Computed values

We ran DFT-PBEsol on Ba2TaSnO6 in Fm-3m and found that its V/N is 15 Å3/atom.

We ran MACE-MPA-0 (machine-learned potential) on TiRhCu in C2/c (+4.5% equibiaxial strain in (010)) and found that its V/N is 15 Å3/atom.

When SrCa5Te6 in C2/m is calculated with HSE12+SOC, the V/N is 33 Å3/atom.

When Sr2Cu2HgO2Se2 in I4/mmm is calculated with DFT (r2SCAN), the V/N is 19 Å3/atom.

We ran SevenNet-0 (machine-learned potential) on Zr3Ti3SiAs2 in P-62m and found that its V/N is 18 Å3/atom.

We ran DFT-PBEsol on Cs2KMoBrF5 in I4mm (-3% equibiaxial strain in (001)) and found that its V/N is 24 Å3/atom.

When RuIrNi2Al4 in Pmm2 is calculated with DFT (LDA), the V/N is 12 Å3/atom.

When Nb3Ru4Cu in I4/mmm is calculated with DFT (r2SCAN), the V/N is 15 Å3/atom.

We ran hybrid DFT (HSE06) on Ta4C in I4_1/amd and found that its V/N is 16 Å3/atom.

When Be2Zn3S4Se in I-4m2 is calculated with AM05, the V/N is 18 Å3/atom.

We ran PET-OMat-S (machine-learned potential) on MgNi3Ag2 in P-3m1 and found that its V/N is 14 Å3/atom.

When Hg2Zn4S3Se3 in P3m1 is calculated with DFT (LDA), the V/N is 22 Å3/atom.

We ran r2SCAN+D3(BJ)-ATM on LiAgIn2S4 in I-4 and found that its V/N is 23 Å3/atom.

When Ni3Zn3Ga in R-3m is calculated with hybrid DFT (HSE06), the V/N is 13 Å3/atom.

In the lab, YNbO4 (C2/c) shows a volume of 12.36 Å³/atom (diffraction). We ran PET-OMAD-S+D3(BJ) (machine-learned potential) on YNbO4 in I41/amd and found that its V/N is 14 Å3/atom.

As measured, HfPd3 (P63/mmc) has a volume of 15.57 Å³/atom (diffraction). When HfPd3 in Pm-3m is calculated with DFT (r2SCAN), the V/N is 16 Å3/atom.